Computed values

When Br substituting for S in SrS2 [I4/mcm] (1 in 16) is calculated with PBEsol (remark: doubtful), the net spin moment of the cell is 0.263 μB and the largest spin moment on one atom is 0.104 μB.

When PtAu [P4/mmm] is calculated with CHGNet 0.3.0 (machine-learned potential), the volume is 16.9 Å³ per atom.

We ran PBEsol on Se at the P position in In2PAs [Cm] (-1.5% (10-10) biaxial strain ({211} of the parent cubic lattice), 25% Se-doped) and found that its lattice constant a is 7.607 Å, its lattice constant b is 4.167 Å, its lattice constant c is 7.300 Å, its mean distance from the doped site to its 4 nearest neighbours is 2.710 Å and its change in volume per atom is 2.701 %.

When a sheet of SnPt2Se6 [C2/m] (2 layers) is calculated with LDA, the ionization potential is 5.35 eV.

We ran r²SCAN+rVV10 on Fe substituting for Nb in WNbS3Te [P3m1] (1 in 4) (remark: doubtful: it includes the strain energy of another functional's geometry) and found that its substitution energy is 1.33 eV.

When the (110) L10 FePt surface (9.5 Å thick film) is calculated with PBE (remark: doubtful), the spin polarisation near the Fermi level is -50.53 %.

When Ta4NbMoC6 [Cm] is calculated with r²SCAN+rVV10, the density of states within about 0.4 eV of the Fermi level is 0.325 states/eV per atom.

We ran PBE on CsKH2F4 [I422] (remark: doubtful: it includes the strain energy of another functional's geometry) and found that its energy of formation is -2.25 eV per atom.

We ran WC on Ge3Si7 [Imm2] (remark: doubtful: it includes the strain energy of another functional's geometry) and found that its energy of formation is 0.02 eV per atom.

We ran LDA on the (110) Mo surface (4.4 Å thick film) and found that its density of states within about 0.2 eV of the Fermi level is 1.052 states/eV per atom.

When the (001) orthorhombic NiGe surface [Pnma] (8.8 Å thick film) is calculated with PBE, the density of states within about 0.2 eV of the Fermi level is 0.504 states/eV per atom.

We ran SevenNet-0 (machine-learned potential) on GeSn3O8 [Pmmm] and found that its energy of formation is -1.64 eV per atom.

When the (110) CsCl-type RuSi surface (12.5 Å thick film) is calculated with WC (remark: doubtful: it includes the strain energy of another functional's geometry), the surface energy is 1.86 J/m².

When the (100) SiC surface [Pmma] (6.0 Å thick film) is calculated with PBEsol, the work function is 4.39 eV. Measurements on SiC (4H, P63mc) find a work function of 4.5 eV.

We ran LDA on a neutral Sc vacancy in Sc2Sn2O7 [Fd-3m] (44-atom simulation cell) and found that its net spin moment of the cell is 2.955 μB and its largest spin moment on one atom is 0.242 μB.

We ran PET-MAD-S 1.6 (machine-learned potential) on a neutral Al vacancy (next to 6 Al, 2 Cu, 2 Mo and 2 W) in WMoCuAl5 [P4/mmm] (32-atom cell, chemical potentials of the pure elements) and found that its defect formation energy is 2.60 eV.

We ran SevenNet-0 (machine-learned potential) on a neutral Ti vacancy in TiW [Pm-3m] (W-rich case, periodic cell with 32 atoms) and found that its defect formation energy is 3.24 eV.

We ran PBEsol on MgCdO2 [P4/mmm] and found that its volume is 11.6 Å³ per atom.

We ran PBE on Si at the Al position in α-alane (AlH3) (-1.6% biaxial strain in the (0001) plane, 1/16 doping) and found that its theoretical widest gap near the Fermi level is 1.760 eV and its theoretical gap between filled and empty levels is 0.000 eV. In the lab, undoped AlH3 (R-3c) shows an optical gap of 3.72 eV (powder, UV-vis diffuse reflectance absorption edge).

When Pb substituting for In in CuPt-ordered InGaAs2 [R3m] (1 in 7) is calculated with PBE, the theoretical gap between filled and empty levels is 0.000 eV.

We ran MACE-MPA-0 (machine-learned potential) on Hf2CuAl3 [Cm] and found that its bulk modulus is 121 GPa.

When a neutral Mg vacancy (site 2 of 2) in MgZn2O3 [R3] (24-atom simulation cell) is calculated with PBEsol (remark: doubtful: the moment doesn't fit the electron count, so bands are partly filled on this k-mesh), the net spin moment of the cell is 1.822 μB and the largest spin moment on one atom is 0.297 μB.

When Ti2GeO6 [C2] is calculated with SCAN (remark: doubtful), the mean electron mass is 1.91 electron masses.

When the (001) surface of GaAl2As3 [Immm] (5.6 Å film) is calculated with LDA, the density of states within about 0.2 eV of the Fermi level is 0.629 states/eV per atom.

When InScAl2O6 [P21/c] is calculated with PBEsol, the energy of formation is -2.66 eV per atom.

We ran PBE on the (11-20) YZnPO surface [R-3m] (7.7 Å thick film) and found that its theoretical band gap is 1.50 eV.

When the (11-20) AuGaPAs surface [R3m] (5.8 Å thick film) is calculated with PBEsol, the electron affinity is 4.81 eV.

We ran SCAN on a (11-20)-oriented slab of CaAl2Si2 (thickness ~8 Å, Li replacing the outermost Ca atoms) and found that its theoretical band gap is 0.00 eV.

When the (010) WMo2C3 surface [Cm] (4.3 Å thick film) is calculated with r²SCAN, the work function is 4.37 eV.

When In4Ga2AsP5 [Cm] is calculated with r²SCAN, the density is 4.736 g/cm³, the mean distance to the nearest neighbour is 2.435 Å, the lattice constant a is 7.097 Å, the lattice constant b is 12.25 Å, the lattice constant c is 7.097 Å and the β of the conventional cell is 109.7 °.

When the (010) IrCoSi2 surface [Pmc2_1] (12.4 Å thick film) is calculated with SevenNet-l3i5 (machine-learned potential), the surface energy is 2.25 J/m².

We ran TPSS on Sn at the Al position in GaAl2Sb2As [Cm] (1 out of 10) (remark: doubtful: it includes the strain energy of another functional's geometry) and found that its substitution energy is 0.94 eV.